Simulation summary

We ran Ziman's formula (on r2SCAN's electron-phonon coupling, with PBEsol's spin-orbit correction) on CaTaB4 in P6/mmm and found that its phonon-limited TCR at 300 K is 0.504 % per K.
We ran DFT (r2SCAN) on a SrCo2Al9(1 1 0) slab in I41/amd, No. 141 (no spin) and found that its specific surface energy is 1.21 J m⁻².
When Li7MgCu4Ge4 in P-43m, No. 215 is calculated with DFT (PBEsol), the magnetization M is 0.00 Bohr magnetons per atom.
When Pt5Zn4Ga in Cmmm (spin-orbit: if heavy) is calculated with the Boltzmann equation for a metal (on r2SCAN's electron-phonon coupling, with PBEsol's spin-orbit correction), the phonon-limited electrical resistivity at 300 K (r2SCAN, including any spin-orbit correction) is 5.25 uOhm cm, the electrical resistivity due to phonon scattering at 300 K along the least resistive direction is 3.71 uOhm cm, the resistivity anisotropy ρ_max/ρ_min is 1.80, the electronic mean free path ℓ at T = 300 K from r²SCAN, with any spin–orbit coupling correction included is 28.3 nm, the Drude relaxation time at 300 K (r2SCAN, with any spin-orbit correction) is 22.0 fs and the ρ(300 K) for 8 nm × 8 nm wire (r2SCAN, SOC-corrected where applicable) is 12.4 uOhm cm.
We ran DFT (r2SCAN) on Zr7N in R-3, No. 148 and found that its crystallographic density Dx is 6.44 g/cm^3, its ΔE vs. competing phases is 83 meV per atom, its atomisation energy per atom is 6.01 eV atom⁻¹ and its density of states at the Fermi energy is 1.23 per eV per atom.
When a wurtz-stannite Cu2CdSiS4(1 1 0) slab is calculated with DFT (r2SCAN), the specific surface energy is 0.33 J m⁻².
When CsCo2As2 in I4/mmm, No. 139 is calculated with DFT (r2SCAN), the volume is 21.5 A^3/atom.
When La2CrO6 in C2/c, No. 15 (temperature: 600) is calculated with Boltzmann equation in r2SCAN+U, the mean relative phonon linewidth at 600 K (BTE, r2SCAN+U) is 8.58 %.
We ran r2SCAN's bands fitted to HSE06's (with spin-orbit coupling) on Se3S in P3121 (temperature: 600, bands: hse06, doping: 19) and found that its band gap (+) or band overlap (−) of the band structure used, in HSE06 with SOC is 1.89 eV.
We ran DFT (r2SCAN) on a molybdenum(VI) oxide(3-1-21) slab in R-3, No. 148 (remark: perhaps lowered by a distortion) and found that its specific surface energy is 0.42 J m⁻².
We ran DFT (r2SCAN) on Zr3AlB5 in R32 and found that its volume is 11.6 A^3/atom.
When the (106) surface of Li6Mg2ZnSi3Te12 in I-4 is calculated with DFT (r2SCAN), the specific surface energy is 0.41 J m⁻².
When ZrSn2Se4 in C2/m, No. 12 is calculated with perturbation theory (r2SCAN), the ε∞ (AMSET input) is 8.2.
When mercury sulfide in Pnma, No. 62 (temperature: 600, bands: hse06, doping: 19) is calculated with r2SCAN's bands fitted to HSE06's (with spin-orbit coupling), the band gap (+) or band overlap (−) of the band structure used, in HSE06 with SOC is 2.62 eV.
When Ni3Sb in I4/mmm, No. 139 is calculated with DFT (r2SCAN), the volume is 12.6 A^3/atom. In the lab, Ni3Sb (Pmmn) shows a volume of 13.02 Å³/atom (diffraction).
When a ZnCoS2(1 1 4) slab in P-4m2, No. 115 is calculated with DFT (r2SCAN), the specific surface energy is 0.71 J m⁻².